First-principles data

- ordered Sn0.25Si0.25Ge0.5 in Pmm2: DFT-r2SCAN cell volume per atom 24.9 A^3/atom
- TiCdO3 in Imma: DFT (LDA) cell volume per atom 10.7 A^3/atom; vs observed: TiCdO3 (Pna21): volume 11.03 Å³/atom (diffraction)
- AgNi2Pt6Fe3 in C2/m, +1.2% biaxial strain in the (010) plane: EAM (force field) cell volume per atom 13.4 A^3/atom
- Ni3Nb3GeSi2 in P-62m, at 12 GPa: CHGNet 0.3.0 (machine-learned potential) cell volume per atom 13.2 A^3/atom
- ordered Sn0.125Si0.875 in P-43m: DFT (LDA) cell volume per atom 21.2 A^3/atom
- GeO in P4/nmm: optB88-vdW cell volume per atom 15.2 A^3/atom
- Al3BiO6 in R3: SevenNet-0 (machine-learned potential) cell volume per atom 10.2 A^3/atom
- Co9Fe in P-6m2, at 6 GPa: DFT-PBE cell volume per atom 10.6 A^3/atom
- ordered Mg0.5Cd0.5Te in P3m1, at 2 GPa: optB88-vdW cell volume per atom 33.6 A^3/atom
- Fe in I4/mmm: DFT (LDA) cell volume per atom 10.0 A^3/atom; vs observed: Fe (Im-3m): volume 11.64 Å³/atom (10 K, diffraction)
- W2C in Pbcn: MACE-MPA-0 (machine-learned potential) cell volume per atom 12.7 A^3/atom
- InBAl2P4 in Pmm2: DFT-PBEsol cell volume per atom 18.9 A^3/atom